Computed values

Al₂O₃ (R-3), uniaxial strain ∥ [0001]: -1% by PBEsol (remark: without LO-TO splitting) => maximum zone-center phonon frequency (no LO-TO splitting) 734 cm-1 [experiment: unstrained Al2O3 (corundum, R-3c): highest zone-centre phonon 751 cm⁻¹ (ceramic, Raman backscattering)]
Ta₂S₅ (Pmmn) by MACE-MPA-0 (machine-learned potential) (remark: doubtful: it relaxed to a cell whose proportions differ from the given one's by over 8%; without LO-TO splitting) => maximum zone-center phonon frequency (no LO-TO splitting) 498 cm-1
half-Heusler BiCoHf by PET-OMat-S (machine-learned potential) (remark: without LO-TO splitting) => maximum zone-center phonon frequency (no LO-TO splitting) 207 cm-1
SnO, sheet, +2% biaxial strain in its plane by SevenNet-l3i5 (machine-learned potential) (remark: without LO-TO splitting) => maximum zone-center phonon frequency (no LO-TO splitting) 382 cm-1
InSe (I4/mcm), at the lattice parameters of InTe by LDA (remark: without LO-TO splitting) => maximum zone-center phonon frequency (no LO-TO splitting) 216 cm-1 [experiment: unstrained InSe (gamma (layered), R3m): highest zone-centre phonon 227 cm⁻¹ (Raman)]
VZrN₂ (P-3m1), -4.5% equibiaxial strain in (0001), other strain components zero by PBEsol (remark: without LO-TO splitting) => maximum zone-center phonon frequency (no LO-TO splitting) 683 cm-1
In2SeS (P-6m2) by LDA (remark: without LO-TO splitting) => maximum zone-center phonon frequency (no LO-TO splitting) 282 cm-1
Pb2SnSSe2 (Immm) by PBE (remark: without LO-TO splitting) => maximum zone-center phonon frequency (no LO-TO splitting) 178 cm-1
In₃PAs₂ (P3m1), uniaxial strain ∥ [0001]: -2% by PET-OMat-S (machine-learned potential) (remark: without LO-TO splitting) => maximum zone-center phonon frequency (no LO-TO splitting) 298 cm-1
HfSi4C5 (Cm) by PET-MAD-S 1.6 (machine-learned potential) (remark: without LO-TO splitting) => maximum zone-center phonon frequency (no LO-TO splitting) 884 cm-1
ordered W₀.₅Mo₀.₅N (P-6m2), biaxially strained by -2% in the (0001) plane by PET-MAD-S 1.6 (machine-learned potential) (remark: without LO-TO splitting) => maximum zone-center phonon frequency (no LO-TO splitting) 488 cm-1
AlCuI₄, 2D form, -0.5% in-plane biaxial strain by PBE+D3(BJ) (remark: without LO-TO splitting) => maximum zone-center phonon frequency (no LO-TO splitting) 304 cm-1